Simulation summary

compound  symmetry  case  theory  remark  result  experimental value
ZrBiF₇  P2₁  -  DFT-r2SCAN  -  magnetization M 0.00 μ_B/atom  -
hexagonal perovskite Nb₄Ba₅O₁₅  -  -  DFT-r2SCAN  -  magnetization M 0.00 μ_B/atom  -
Sn₃AlNb₅  Cmcm  -  DFT-r2SCAN  -  magnetization M 0.00 μ_B/atom  -
B-doped Si with a doping level of 10^20.07 cm⁻³ and a growth temperature of 1100 °C  -  -  HSE (25% exact exchange in Si, 33% in Ge)  -  acceptor ionization energy 0.0283 eV  -
HoAuSi  P63mc  -  DFT-r2SCAN  -  formation enthalpy -0.90 eV per atom  -
Ti₃PbO₈  P4̄2₁m  -  r2SCAN+rVV10  -  density ρ 5.93 g cm⁻³; decomposition energy (negative if stable) 37 meV/atom; E_coh per atom 6.14 eV per atom  -
AlPrH₆  R3̄m  -  DFT-r2SCAN  4f levels left out  calculated energy band gap 2.52 eV  -
Sn₂Zr₂C  R3̄m  -  DFT-PBE  -  density ρ 7.18 g cm⁻³; decomposition energy (negative if stable) 48 meV/atom; E_coh per atom 5.92 eV per atom; density of states at the Fermi level 0.29 per eV per atom  -
CrB-type GaLa  -  -  DFT-PBE  -  density ρ 6.18 g cm⁻³; E_coh per atom 4.02 eV per atom; density of states at the Fermi level 0.91 per eV per atom  -
Cu₄Nd₃Si₄  Immm  (121) slab  DFT-r2SCAN  on (121), nearest to Cu  energy barrier for dissociating gaseous H₂ on the surface (r²SCAN) 0.08 eV; DFT-r2SCAN reaction barrier for H₂ dissociation from the adsorbed molecular precursor 0.23 eV; H₂ dissociation TS energy (r2SCAN) 0.08 eV  -
PbPd₂Ca₅  I4/mcm  -  DFT-r2SCAN  -  formation enthalpy -0.66 eV per atom  -
antifluorite dirhodium phosphide  -  -  DFT-PBE  -  volume 14.2 Å3/atom  volume 13.90 Å³/atom (diffraction)
SnS grown in a hydrogen ambient (10^−4 bar, 350 °C, anion share 1) with Na at a doping level of 10^18.1 cm⁻³ and given a post-growth anneal at 350 °C  -  -  HSE (33% exact exchange) defect energies in mass action  hydrogen from H2 or its compound with the anion, whichever gives it the lower chemical potential; in holes, at the solubility limit  log10 of the maximum achievable doping in cm⁻³ 19.25  -
(Ta, O) co-doped MoS₂–5% WS₂ (10^20.6 cm⁻³ Ta, 10^16.3 cm⁻³ O) annealed at 675 °C after growth at 800 °C in 10^−4 bar of hydrogen at anion share 0  -  -  Ours   (r2SCAN)  hydrogen from H2 or its compound with the anion, whichever gives it the lower chemical potential  log10 hole carrier concentration (cm-3) 20.60; thermodynamic supersaturation -0.0472 eV  -
cubic potassium magnesium trichloride  -  -  a fit to the RPA's screening (on r2SCAN's bands)  -  inverse range of the dielectric screening 1.31 Å⁻¹  -
Mo₆Zr₂Lu  P3̄m1  -  DFT-PBE  -  formation enthalpy -0.08 eV per atom  -
Zr₃ICl₂  C2/m  -  vdW-DF-cx  -  exfoliation energy per unit area 16.5 meV Å⁻²  -
Ga-doped Ge with a doping level of 10^20.04 cm⁻³ and a growth temperature of 850 °C  -  -  VASP (PBEsol with hybrid band edges)  -  log10 hole carrier concentration (cm-3) 20.04; acceptor ionization energy 0.00817 eV; log10 of the number of compensating elementary charges per cm³ 13.19; thermodynamic supersaturation -0.399 eV  -
beta-trilithium tantalate  -  -  r2SCAN+rVV10  -  volume 9.2 Å3/atom  volume 9.43 Å³/atom (293 K, diffraction)
LN-type zinc tin trioxide  -  (112̄0) slab  band alignment in G0W0 (on r2SCAN's bands)  -  G₀W₀ ionisation potential (IP) 9.13 eV; E_vac − E_CBM (G0W0, most stable face) 5.50 eV  -
10^18.5 cm⁻³ Ge-doped BP from growth at 1100 °C and anion share 0.3  -  -  VASP (PBEsol)  in holes, at the solubility limit  log10 of the maximum achievable doping in cm⁻³ 17.41  -
PdNaSb  F4̄3m  -  DFT-r2SCAN  -  density ρ 6.32 g cm⁻³; decomposition energy (negative if stable) 196 meV/atom; E_coh per atom 2.93 eV per atom; density of states at the Fermi level 0.55 per eV per atom  -
Si-face 3C-SiC(111) terminated with 2/3 Br and 1/3 Cl  -  -  VASP (PBE)  -  E_graft 0.182 eV per site; ionization energy I 6.33 eV; electron affinity χ 4.98 eV  -
LiCaH3  P4/mbm  -  DFT-HSE06  -  calculated energy band gap 2.23 eV  -